compound & symmetry & method & formation energy from the elements [eV/atom] & experimental value \\
\hline
hafnium zinc nitride (Hf$_{2}$ZnN) & Cmcm, #63 & r²SCAN & -1.12 & - \\
thallium copper sulfide (TlCuS) & Pnma, #62 & r2SCAN+rVV10 & -0.28 & TlCuS (P4/nmm): formation enthalpy = -88.31 kJ/mol (298 K, EMF of cells with a Cu+ solid electrolyte) \\